Q: What does DFT (r2SCAN) give for a neutral vacancy on the oxygen sublattice in nickel vanadium oxide (Ni2V2O7) in P21/c (O-rich)?
A: The defect formation energy is 3.5 eV.

Task: estimate the r2SCAN+U result for the (20-3) surface plane of neodymium bismuth chromium oxide (Nd8BiCr7O24) in P-1.
Answer: surface energy 1.3 J/m²

Task: estimate the the study of adsorption in HSE06 (starting from r2SCAN+rVV10's structures) result for the (001) surface plane of rubidium copper zirconium sulfide (Rb2Cu2ZrS4) in P42/mcm (slab: large).
Answer: adsorption energy of H by HSE06 1.28 eV

Q: What does hybrid DFT (HSE06) give for spinel Al2CdO4 in Fd-3m?
A: The computed least direct gap is 4.52 eV.

Q: What does r2SCAN+rVV10 give for KRhCd3 intermetallic in Imma?
A: The volume is 27 Å³ per atom.

Task: estimate the r2SCAN, against HSE06's band edges result for the chlorine interstitial in ordered inverse spinel TiZn2O4.
Answer: defect's donor level, below the conduction-band bottom 2.07 eV, defect's deepest level, from the nearer band edge 2.07 eV and defect's acceptor level, above the valence-band top 2.09 eV

Q: What does DFT (r2SCAN) give for Mg2IrSn in P63/mmc?
A: The shear modulus is 49 GPa and the Young's modulus is 127 GPa.

Task: estimate the r2SCAN+rVV10 result for LuGaB2O6 in R-3.
Answer: energy of formation -2.9 eV per atom

Q: What does r2SCAN+rVV10 give for GaMg2SbN4 in Pc?
A: The density is 4.80 g/cm³, the energy above competing phases is 7 meV/atom and the cohesive energy is 4.21 eV/atom.

Task: estimate the hybrid DFT (HSE06) result for α-SnTe.
Answer: computed least direct gap 0.49 eV and computed band gap with spin-orbit coupling 0.36 eV
As measured, SnTe (NaCl type, Fm-3m) has a band gap of 0.3 eV. As measured, SnTe (rock salt, Fm-3m) has a band gap of 0.18 eV.

Q: What does DFT (r2SCAN) give for Ta6Nb5 intermetallic in C2/m?
A: The energy of formation is 0.0 eV per atom.

Q: What does DFT (r2SCAN) give for the (010) surface plane of lanthanum gold germanide (La3Au7Ge4) in C2/m?
A: The work function is 3.9 eV.

Q: What does DFT (r2SCAN) give for the (0001) surface of Mn2Al5 in P63/mmc?
A: The adsorption energy of whole N2 in r2SCAN is -0.74 eV.

Q: What does DFT (r2SCAN) give for Zr3Ga2 intermetallic in P4/mbm?
A: The largest atomic moment is 0.57 μB, the magnetisation is 0.00 T, the size of the spin polarisation at Fermi level is 0.00 % and the lead of parallel spins over the best other order is -37 meV per magnetic atom.

Q: What does r2SCAN+rVV10 give for the (201) Sn8Zn7CuAg16Te8S24 surface in Cm?
A: The surface energy is 0.5 J/m².

Task: estimate the r2SCAN+rVV10 result for Sr2ZnN2 in I4/mmm.
Answer: volume 19 Å³ per atom
When it is measured, the volume is 19.24 Å³/atom (diffraction).